Simulation summary

Calculations on NaCl-type AlAs with rSCAN yield a mean atomic volume of 18.1 Å³/atom. As measured, AlAs (F-43m) has a volume of 22.67 Å³/atom (diffraction).

With r2SCAN, we obtain for the point defect v(W) (q = 0) (site 1 of 3) in trigonal W3Nb2TaC3 (No. 156) (supercell size: 36 atoms) a density of states within about 0.4 eV of the Fermi energy of 0.373 states/eV per atom.

Calculations on the (110) surface of NiBi2 (Pa-3) (6.9 Å film) with HSE06 yield a WF of 4.10 eV.

Calculations on the point defect Ga(As) in cubic Ni2As (No. 225) (with 6.25% gallium) with HISS yield a density of states within about 0.4 eV of the Fermi energy of 0.562 states/eV per atom.

Calculations on the point defect v(Ga) (q = 0) (site 1 of 3) in monoclinic ordered In0.5Ga1.5NAs (No. 6) (supercell size: 32 atoms) with PBEsol yield a density of states within about 0.4 eV of the Fermi energy of 0.143 states/eV per atom.

With PBEsol+DMFT, we obtain for the point defect v(Mn) (q = 0) in tetragonal Al2AgMn (No. 123) (supercell size: 32 atoms) a largest long-lived d-shell local moment in the paramagnetic state of 2.838 Bohr magnetons and a largest unscreened (instantaneous) d-shell local moment of 3.144 Bohr magnetons.

Calculations on cubic ordered CdSe0.25S0.75 (No. 215) with PBEsol yield a highest zone-center phonon frequency of the computed cell of 276.2 cm-1 and a formation energy referenced to the F-43m phases of CdS and CdSe of 4.479 meV atom⁻¹.

With r2SCAN, we obtain for the (100) orthorhombic InAuPd3 surface (No. 63) (9.2-Å-thick slab) an average nearest-neighbor distance of 2.748 Å, an extent of the slab's atomic coordinates along the surface normal of 6.931 Å and a closest atom–atom distance of 2.693 Å.

Calculations on tetragonal ZnAgAu2 (No. 123) with WC (remark: doubtful: it includes the strain energy of another functional's geometry) yield a formation energy of -0.16 eV/atom.

With r2SCAN, we obtain for the (001) orthorhombic CuTaGe surface (No. 62) (11.1-Å-thick slab) a calculated energy gap of 0.00 eV.

With r2SCAN, we obtain for a neutral Ba-on-Ca antisite in Ba2SrCa (F-43m) (32-atom cell, from the pure elements) a formation energy of 0.10 eV.

With rev-vdW-DF2, we obtain for monoclinic ordered Ba0.5Sr0.5Tl2O2 (No. 10) (remark: doubtful) a m_h* (harmonic average over directions) of 0.628 m_0.

Calculations on orthorhombic AuLa2 (No. 62) with HSE03 yield a density of states within about 0.4 eV of the Fermi energy of 0.804 states/eV per atom.

With r2SCAN, we obtain for In substituting for Mg in Ba2Mg3Zn (R-3m) (1 in 12) an energy of substitution of -1.04 eV.

Calculations on the point defect Zn(Al) (site 2 of 4) in trigonal ordered AlTe0.5Se0.5 (No. 156) (1-in-16 replacement) with HSE06+D3(BJ) yield a calculated widest band gap in the vicinity of the Fermi level of 1.115 eV and a calculated energy gap between occupied and unoccupied states of 0.000 eV.

With GAM, we obtain for hexagonal ordered Na0.75Li0.25BC (No. 187) a G_VRH of 108.9 GPa, a VRH Young's modulus of 258.3 GPa, a second-order elastic constant C11 of 517.9 GPa, a second-order elastic constant C12 of 66.42 GPa, a second-order elastic constant C13 of -2.24 GPa and a second-order elastic constant C33 of 211.9 GPa.